Calculated properties

r²SCAN+rVV10 run on Mo4SSe4Te3 in P3m1, +3% biaxial strain in the (0001) plane finished: atomic volume = 23 Å³/atom
bond-order (force field) run on Cd3SeTe2 in Imm2, No. 44, (001) in-plane biaxial strain of +2.25% finished: atomic volume = 32 Å³/atom
PBEsol run on BiInP2 in Cm finished: atomic volume = 25 Å³/atom
PBE run on Mn6IrNiN2 (manganese iridium nickel nitride) in P4/mmm, No. 123, pressure: 10 GPa finished: atomic volume = 10 Å³/atom
PBE run on CsSrBr3 in Pnma, +1% biaxial strain in the (001) plane finished: atomic volume = 43 Å³/atom
PBE run on Re3B (rhenium boride) in Cmcm, No. 63 finished: atomic volume = 13 Å³/atom; vs experiment: volume 12.21 Å³/atom (diffraction)
SevenNet-0+D3(BJ) (machine-learned potential) run on I2OSr2 in Cmmm, No. 65 finished: atomic volume = 30 Å³/atom; vs experiment: I2OSr2 (Ibam): volume 31.09 Å³/atom (173 K, diffraction)
MACE-MPA-0 (machine-learned potential) run on MnFeNi2 in Imm2, +1.5% biaxial strain in the (001) plane finished: atomic volume = 12 Å³/atom